Simulation summary

Calculations on LiSi2N3 (Pna21, no. 33) with hybrid DFT (HSE06) yield a calculated least direct gap of 6.47 eV, a density of 3.05 g/cm³ and an energy above competing phases of 52 meV/atom. With hybrid DFT (HSE06), we obtain for RbHfO2F (Pmma, no. 51) a calculated least direct gap of 5.95 eV. With r2SCANh, we obtain for FeO (R-3m) a calculated least direct gap of 1.81 eV and a density of 6.03 g/cm³. As measured, FeO (wüstite, Fm-3m) has a density of 5.7 g/cm³. With hybrid DFT (HSE06), we obtain for CsSrYBr6 (Pc, no. 7) a calculated least direct gap of 5.32 eV. Calculations on CuSi2N3 (Imm2, no. 44) with hybrid DFT (HSE06) yield a calculated least direct gap of 3.40 eV. With hybrid DFT (HSE06), we obtain for BiCdO2I (P21/m, no. 11) a calculated least direct gap of 3.04 eV, a density of 6.79 g/cm³ and an energy above competing phases of -34 meV/atom. In the lab, BiCdO2I (alloy, I4/mmm) shows a band gap of 2.52 eV (nanostructure, optical absorption edge). Calculations on Ag2PbO2 (C2/c, no. 15) with hybrid DFT (HSE06) yield a calculated least direct gap of 2.49 eV. With HSE06+D3, we obtain for Hg3Se2Cl2 (I213, no. 199) a calculated least direct gap of 2.93 eV, a density of 7.53 g/cm³ and an energy above competing phases of -57 meV/atom. Experiment gives it a band gap of 3.2 eV (diffuse reflectance) and a density of 7.65 g/cm³ (cubic, X-ray density).